{"compound": "monoclinic Y2GaAlO6", "space_group": "No. 8", "method": "SevenNet-l3i5+D3(BJ) (machine-learned potential)", "remark": "without LO-TO splitting", "maximum zone-center phonon frequency (no LO-TO splitting) [cm^-1]": 750}
{"compound": "orthorhombic Rb2CuCl4 (rubidium tetrachlorocuprate(II))", "space_group": "No. 64", "method": "SevenNet-0 (machine-learned potential)", "atomic volume [A^3/atom]": 30, "experiment": "volume = 28.70 Å³/atom (diffraction)"}
{"compound": "Fe2PCl", "system": "sheet, +0.5% uniaxial strain along the shortest lattice vector", "method": "LDA (VWN)", "remark": "doubtful: the cells may differ in a second way, such as a distortion that only some of them made, so their differences needn't come from the stated change", "net magnetic moment μ [μ_B/atom]": 1.0}
{"compound": "monoclinic RuV2NbO8", "space_group": "No. 12", "method": "PET-OMat-S (machine-learned potential)", "modulus of rigidity (Hill average) [GPa]": 95.58, "Hill-averaged Young's modulus [GPa]": 245.3}
{"compound": "Al3As2Sb", "space_group": "P3m1", "method": "WC", "electron band mass [m₀]": 0.19}
{"compound": "cubic Na2TaNbO6", "space_group": "No. 225", "system": "under 2.5 GPa pressure", "method": "DFT-LDA", "unit-cell edge length a [Å]": 7.811, "theoretical density [g cm⁻³]": 5.795, "avg. NN distance r_NN [Å]": 2.113, "mean bond length between the Na site and its 12 nearest neighbours [Å]": 2.762}
{"compound": "BiSb3Se3Te3", "system": "sheet", "method": "r²SCAN", "electron band mass [m₀]": 0.13}
{"compound": "monoclinic Zr3Ge3N8", "space_group": "No. 5", "method": "r²SCAN", "directionally averaged hole effective mass (harmonic mean) [m₀]": 1.050}
{"compound": "trigonal In2NSb", "space_group": "No. 156", "method": "GGA-PBE", "remark": "doubtful", "electronic density of states near the Fermi level (within about 0.4 eV) [states/eV per atom]": 0.299}
{"compound": "Ga2Sb2S3Te3", "system": "sheet", "method": "GGA-PBEsol", "remark": "doubtful", "conduction band minimum below the vacuum level [eV]": 4.6}
{"compound": "orthorhombic IrNi5Cu2Al8", "space_group": "No. 65", "system": "uniaxial strain ε = +1.2% along [100]", "method": "GGA-PBEsol", "atomic volume [A^3/atom]": 12}
{"compound": "stannite Cu2HgGeS4", "space_group": "I-42m", "system": "+2.25% uniaxial strain along [110], other dimensions held", "method": "r²SCAN", "avg. NN distance r_NN [Å]": 2.317, "min. Ge–1NN distance [Å]": 2.261, "maximum distance from Ge to its first-shell neighbors [Å]": 2.268}
{"compound": "monoclinic GeSi5C5Sn", "space_group": "No. 8", "method": "GGA-PBEsol", "ΔE_f [eV atom⁻¹]": 0.2}
{"compound": "beta-indium(II) selenide", "system": "biaxially strained by -3% in the (0001) plane", "method": "PET-OMAD-S+D3(BJ) (machine-learned potential)", "remark": "without LO-TO splitting", "maximum zone-center phonon frequency (no LO-TO splitting) [cm^-1]": 244, "experiment": "unstrained InSe (P63/mmc): highest zone-centre phonon = 227 cm⁻¹ (micro-Raman at room temperature)"}
{"compound": "cubic Mg2TiO4 (dimagnesium titanate)", "space_group": "No. 227", "system": "at the lattice parameters of Mg2SiO4", "method": "MS2", "theoretical VBM–CBM gap [eV]": 5.1}
{"compound": "tetragonal BaSrHf2O6", "space_group": "No. 123", "system": "under 7.5 GPa pressure", "method": "PET-OMat-S (machine-learned potential)", "atomic volume [A^3/atom]": 14}
{"compound": "CrB-type calcium monosilicide", "space_group": "No. 63", "method": "SevenNet-0 (machine-learned potential)", "lowest zone-centre optic mode frequency (negative when imaginary) [cm^-1]": 117.2}
{"compound": "MgCdZnO3", "space_group": "P3m1", "system": "+1% biaxial strain in the (0001) plane", "method": "MACE-MPA-0 (machine-learned potential)", "E_strain [meV atom⁻¹]": 1.181, "average in-plane stress (tensile positive) [GPa]": 1.354}
{"compound": "cubic CsHgBr3", "space_group": "No. 221", "system": "under 0.5 GPa pressure", "method": "DFT-LDA", "electronic density of states near the Fermi level (within about 0.2 eV) [states/eV per atom]": 0.161}
{"compound": "hexagonal Mn4InFeO7", "space_group": "No. 194", "method": "PBE+U", "unit-cell edge length a [Å]": 3.441, "c-axis length [Å]": 34.02}
{"compound": "FeSi-type ruthenium monosilicide", "space_group": "No. 198", "system": "biaxially strained by +1.2% in the (001) plane", "method": "HSE06@PBE", "remark": "doubtful: the step to a band edge, which was taken from another method's bands, may not hold here", "theoretical minimum direct band gap [eV]": 0.444, "experiment": "unstrained RuSi (P213): band gap = 0.31 eV (activated resistivity)"}
{"compound": "SbAlPAs", "space_group": "Pmm2", "system": "at 1 GPa", "method": "GGA-PBE", "remark": "doubtful", "lattice constant b [Å]": 4.406, "c-axis length [Å]": 6.031}
{"compound": "bulk Janus 3R-MoSSe", "method": "PBE+D3(BJ)", "atomic volume [A^3/atom]": 18}
{"compound": "SnGe3O8", "space_group": "C2", "system": "on the lattice of SnSi3O8", "method": "HSE06@PBE", "theoretical minimum direct band gap [eV]": 4.588}